DFT results

ZnSc3AsTe4 in P1 by DFT-PBEsol -> m_e* 2.01 m₀
TaMo₆ in R-3m, no. 166 by DFT (r2SCAN) -> volume per atom 15.9 Å³ per atom
La₄PtNi₂Pd in Pmm2, no. 25 by HSE12s -> calculated band gap 0.00 eV
Ga₂Al₄P₅As in Cm, no. 8, under biaxial strain of +3% in the (001) plane, other dimensions fixed by HSE06@PBE -> calculated band gap 2.13 eV
zinc diiodide (ZnI₂), two-dimensional crystal by DFT (r2SCAN) -> IP 6.42 eV
Co₈Mn₃AlGa₄ in Pm-3m, no. 221 by DFT-PBEsol -> formation energy per atom -0.29 eV per atom
Nb₆Pd₃Au in Amm2, no. 38 by DFT-PBEsol (remark: without LO-TO splitting) -> highest-frequency Γ mode without LO–TO splitting 236 cm^-1
Ta₂SnSe₄ in Imm2, no. 44, (100) in-plane biaxial strain of +3.6% by DFT (r2SCAN) -> D(E) averaged from about 0.2 eV below to about 0.2 eV above E_F 0.365 states/eV per atom, strain-induced change in total energy 18.22 meV per atom, ⟨σ_∥⟩ (tension positive) 3.307 GPa
CaSbAsO₆ in P-31m, no. 162 by MACE-MPA-0 (machine-learned potential) -> formation energy per atom -1.98 eV per atom
Pd₅ZnBi in P4/mmm, no. 123 by DFT-PBEsol -> min. optical phonon freq. at Γ (imag. as negative) 82.41 cm^-1, optical reflectance for 589 nm light 66.75 %, index of refraction at 589 nm 2.490, absorption index k at 589 nm 4.216, index of refraction at 193 nm 1.207, absorption index k at 193 nm 1.637
BeCdHgSe₃ in P3m1, no. 156 by DFT (r2SCAN) -> calculated band gap 0.70 eV
CaCuAs in P6₃/mmc, no. 194 by DFT (r2SCAN) -> volume per atom 19.9 Å³ per atom
MgAuSb in F-43m by hybrid DFT (HSE06) -> D(E) averaged from about 0.2 eV below to about 0.2 eV above E_F 0.099 states/eV per atom
C₇H₆N₄S in P-1, no. 2, under 0.5 GPa pressure by r²SCAN+D3(BJ) -> calculated band gap 2.12 eV
cadmium silicon arsenide (CdSiAs₂) in Ama2, no. 40 by DFT (r2SCAN) -> D(E) averaged from about 0.4 eV below to about 0.4 eV above E_F 0.156 states/eV per atom
Mn₃FePd₂ in P4/mmm, no. 123 by PBEsol+DMFT -> calculated band gap 0.00 eV
Cu2TlAlSe4 in Aem2 by DFT (LDA) (remark: doubtful: it includes the strain energy of another functional's geometry) -> E − E(I-42m ordering) 30.11 meV per atom
akimotoite (magnesium metasilicate) in R-3, no. 148, (11-20) in-plane biaxial strain of -3% by DFT (r2SCAN) -> volume per atom 8.4 Å³ per atom [measured: unstrained MgSiO3 (R-3): volume 8.75 Å³/atom (diffraction)]
Ni in Im-3m by DFT-PBEsol -> magnetization M 0.54 Bohr magnetons per atom [measured: Ni (bcc, Im-3m): saturation moment per atom 0.52 μB (film, grown on GaAs(100), thickness up to 3.5 nm)]
moschelite (mercury(I) iodide), under 0.5 GPa pressure by HSE06+D3(BJ) -> calculated band gap 2.10 eV [measured: HgI (I4/mmm): band gap 2.37 eV (at 300 K, by optical absorption, on a single crystal)]
BaCaCdSb₂ in Cmc2₁, no. 36, uniaxial strain ε = +1% along [100] by DFT (r2SCAN) -> volume per atom 33.7 Å³ per atom
Ca2PtNi3 in R-3m by DFT (r2SCAN) -> lattice parameter a 5.072 Å, unit-cell edge length c 12.85 Å, D_calc 7.851 g/cc, mean NN distance 2.694 Å
CrPd₅Cu₂ in I4/mmm, no. 139 by DFT (r2SCAN) (remark: not the ground state) -> formation energy per atom -0.13 eV per atom
C₁₀H₄Bi₂S₂ in P2₁/c, no. 14, (001) in-plane biaxial strain of +1% by SG4 -> D(E) averaged from about 0.4 eV below to about 0.4 eV above E_F 0.099 states/eV per atom
CsIrS₂ in P6₃/mmc, no. 194 by DFT (LDA) -> elastic stiffness constant C13 53.29 GPa, elastic stiffness constant C33 107.1 GPa, elastic stiffness constant C44 45.71 GPa, Poisson's ratio ν_H in the Hill approximation 0.274, polycrystalline longitudinal sound velocity 4.376 km s⁻¹, transverse sound velocity v_t of the polycrystalline aggregate 2.443 km s⁻¹
BaCuO2 in P4/nmm by MS2 -> D(E) averaged from about 0.2 eV below to about 0.2 eV above E_F 0.230 states/eV per atom, spin polarisation in the vicinity of the Fermi level -95.68 %, maximum atom-resolved spin moment 0.628 Bohr magnetons
LaNi in Cmcm, no. 63, (001) in-plane biaxial strain of -1% by hybrid DFT (HSE06) -> D(E) averaged from about 0.2 eV below to about 0.2 eV above E_F 0.642 states/eV per atom, avg. Fermi velocity v_F 4.744 10⁵ m/s
CuCdAlSe₃ in Cm, no. 8 by DFT (r2SCAN) -> volume per atom 23.8 Å³ per atom
MgZrNi2 in P4/mmm, P4/mmm order with 67% unlike pairs by DFT-PBEsol -> D(E) averaged from about 0.4 eV below to about 0.4 eV above E_F 0.731 states/eV per atom
ordered Rb₂Zn₀.₅Cd₀.₅Ge₀.₅Sn₀.₅ in Cm, no. 8 by DFT-PBEsol -> m_e* 0.43 m₀
Mn5In2Al in I4/mmm by DFT-PBEsol -> D_calc 7.978 g/cc, mean NN distance 2.578 Å, lattice parameter a 3.956 Å, unit-cell edge length c 14.13 Å, mean distance d_avg of the 12 nearest atoms from the In site 2.806 Å
Pt₅CuSi in P4/mmm, no. 123 by PET-OMat-S (machine-learned potential) (remark: without LO-TO splitting) -> highest-frequency Γ mode without LO–TO splitting 360 cm^-1